V3CP [Cmcm]
functional: DFT-r2SCAN
energy of formation: -0.79 eV per atom

tetragonal BaHo2FeS5 [#140]
functional: DFT-r2SCAN
energy of formation: -1.97 eV per atom

tetragonal AgHg2GaTe4 [#121]
functional: r2SCAN+rVV10
energy of formation: -0.23 eV per atom

triclinic Gd2V2O7 [#2]
functional: r2SCAN+U
energy of formation: -3.12 eV per atom

rhombohedral Th2OsI [#166]
functional: r2SCAN+rVV10
energy of formation: -0.78 eV per atom

half-Heusler LiCdP [F-43m]
functional: DFT-r2SCAN
energy of formation: -0.57 eV per atom

orthorhombic CaNb2O4 [#60]
functional: DFT-HSE06
energy of formation: -2.77 eV per atom

hexagonal VW7Se16 [#187]
functional: r2SCAN+rVV10
energy of formation: -0.63 eV per atom

monoclinic FeAsO4
functional: r2SCAN+U
energy of formation: -1.54 eV per atom
expt.: formation enthalpy = -899 kJ/mol (298.15 K, calorimetry)

pyrite-type PbO2
functional: vdW-DF-cx
energy of formation: -0.87 eV per atom
expt.: PbO2 (P42/mnm): formation enthalpy = -276.65 kJ/mol (298 K)

trigonal LiY3Zn2 [#164]
functional: DFT-r2SCAN
energy of formation: -0.24 eV per atom

Ba3Dy4O9 [R32]
functional: DFT-r2SCAN
energy of formation: -3.48 eV per atom

cubic Ca3AuN [#221]
functional: DFT-r2SCAN
energy of formation: -0.84 eV per atom

cubic Mn5PdS8 [#216]
functional: DFT-r2SCAN
energy of formation: -0.84 eV per atom

orthorhombic MgZn3O4 [#31]
functional: r2SCAN+rVV10
energy of formation: -1.98 eV per atom

MgTiN2 [I-42d]
functional: DFT-r2SCAN
energy of formation: -1.44 eV per atom